Computed values

crystal & space group & system & functional & remark & result & lab value \\
\hline
HfTi₃C₂N₂ & Pmm2, No. 25 & - & DFT (PBEsol) & - & theoretical Eg 0.00 eV & - \\
Sr₂PbSnO₆ & P4/mmm, No. 123 & - & DFT (PBE) & - & ΔHf -1.78 eV atom⁻¹ & - \\
ScInN2 & P4/mmm & - & SCAN & doubtful & hole conductivity effective mass (directional harmonic mean) 0.525 m_e & - \\
ordered Si₀.₅Ge₀.₂₅Sn₀.₂₅ & P3m1, No. 156 & +2.25% uniaxial strain along [11-20], other dimensions held & DFT (PBE) & - & mean nearest-neighbour (NN) spacing 2.498 Å; shortest Sn–neighbor distance in the first coordination shell 2.577 Å; largest Sn–ligand distance in the first coordination shell 2.639 Å & - \\
Na₂Zr₃Cl₈ & R3m, No. 160 & - & DFT (PBEsol) & - & ΔHf -1.70 eV atom⁻¹ & - \\
Ti₁₂BCSi₄ & P-62m, No. 189 & +1.6% biaxial strain in the (0001) plane & DFT (PBE) & - & out-of-plane strain normal to (0001) -1.208 % & - \\
Na₂TaNbS₆ & R3, No. 146 & - & SevenNet-0 (machine-learned potential) & - & ΔHf -0.91 eV atom⁻¹ & - \\
2H-NbSe2 & P63/mmc & -0.5% biaxial strain in the (0001) plane & GFN1-xTB (tight binding) & doubtful: it relaxed to a cell whose proportions differ from the given one's by over 8% & average volume per atom 17.4 A^3/atom & unstrained NbSe2 (P63/mmc): volume 21.44 Å³/atom (diffraction) \\